First-principles data

| Formula | Symmetry | System | Method | Remark | Result | experiment |
|---|---|---|---|---|---|---|
| hexagonal lead(II) telluride (PbTe) | P6₃/mmc, No. 194 | - | HSE06 | - | calculated electronic band gap 0.44 eV | PbTe (Fm-3m): band gap = 0.3 eV (298 K) |
| rhombohedral YNaK₂Cl₆ | R3̄, No. 148 | biaxially strained by +3% in the (0001) plane | LDA (VWN) | - | calculated minimum vertical band gap 4.772 eV | - |
| orthorhombic VMnO₄ | Cmmm, No. 65 | - | rSCAN | doubtful | net spin moment 0.67 μ_B/atom | - |
| trigonal RuCoFeGe | P3m1, No. 156 | P3m1 configuration, 33% heteroatomic pairs | LDA | - | net spin moment 1.10 μ_B/atom | RuCoFeGe (F-43m): saturation moment per atom = 1.25 μB (5 K, isothermal magnetisation) |
| HfIrAu | Cmcm | - | HSE06 | - | calculated electronic band gap 0.00 eV | - |
| BaCa3Te4 | Cmmm | - | BLYP | - | θD^el 227.6 K | - |
| tetragonal Au₆MnTi | P4/mmm, No. 123 | - | BEEF-vdW | - | net spin moment 0.79 μ_B/atom | - |
| urea phase IV (CH₄N₂O) | - | at 2 gigapascals | r2SCAN+D3(BJ) | - | calculated electronic band gap 5.97 eV | - |
| LiLaSe2 | R-3m | - | sX-LDA | - | electron effective mass m* 0.40 m_0 | - |
| triclinic Cu₄TeSeS₆ | P1, No. 1 | - | PET-OMat-S (machine-learned potential) | - | mean atomic volume 19.9 Å3/atom | - |
| tetragonal AlCo₄Fe₂Ge | P4/nmm, No. 129 | - | r²SCAN | - | formation energy -0.34 eV atom⁻¹ | - |
| trigonal Lu₂AsTe | P3m1, No. 156 | - | GGA-PBEsol | - | electronic DOS in a window of about ±0.4 eV centered on the Fermi energy 0.376 states/eV per atom; max. Γ phonon freq. (computed cell) 210.0 cm-1; relative energy vs. P63/mmc ordering 51.95 meV per atom | - |